First-principles data

Sr₂RhCdN (strontium rhodium cadmium nitride) in P4/mmm, +2% uniaxial strain along [001] by GGA-PBEsol -> cell volume per atom 22 Å^3/atom
NaCl-type cadmium(II) selenide, +0.75% uniaxial strain along [001] by r²SCAN -> cell volume per atom 23 Å^3/atom [expt.: unstrained CdSe (P63mc): volume = 28.05 Å³/atom (diffraction)]
Tl₂LiMnH₆ (thallium lithium manganese hydride) in P3̄m1 by MACE-MPA-0 (machine-learned potential) -> cell volume per atom 13 Å^3/atom
rubidium lead trichloride in R3̄, +1.6% biaxial strain in the (11-20) plane by SevenNet-0+D3(BJ) (machine-learned potential) -> cell volume per atom 35 Å^3/atom
Mn-Ir-Co-Pb compound MnIrCoPb in F4̄3m by HSE12s -> cell volume per atom 16 Å^3/atom
Hf-Pd-Cd-Al compound HfPdCdAl in F4̄3m by GGA-PBEsol -> cell volume per atom 17 Å^3/atom
Ge₃Si₂C in P3m1, at 4 GPa by GGA-PBEsol -> cell volume per atom 17 Å^3/atom
Ti-Nb-Ru-Co compound TiNbRu₄Co₂ in Pmm2 by GGA-PBEsol -> cell volume per atom 13 Å^3/atom
HfZrGe2As2 in P4mm by OFR2 -> cell volume per atom 18 Å^3/atom
CsVAs₂O₇ in C2 by r²SCAN -> cell volume per atom 19 Å^3/atom
KLaTi₂O₆ (potassium lanthanum titanium oxide) in Amm2, started as Cm by MACE-MPA-0 (machine-learned potential) -> cell volume per atom 12 Å^3/atom
Y8Te3 in R-3m, at 8 GPa by PET-MAD-S 1.6 (machine-learned potential) -> cell volume per atom 28 Å^3/atom
Nb-Cr-Ni compound Nb₆Cr₅Ni in Immm by GGA-PBEsol -> cell volume per atom 14 Å^3/atom
Ru-Co-Cu compound Ru₂Co₄Cu in R3m by MACE-MPA-0 (machine-learned potential) -> cell volume per atom 12 Å^3/atom
Mn-Pd-Ni compound Mn₆Pd₅Ni in Immm by PET-OMat-S (machine-learned potential) (remark: not the ground state) -> cell volume per atom 15 Å^3/atom
Cd₇ZnSeTe₇ in R3m, -2% biaxial strain in the (0001) plane by GGA-PBEsol -> cell volume per atom 32 Å^3/atom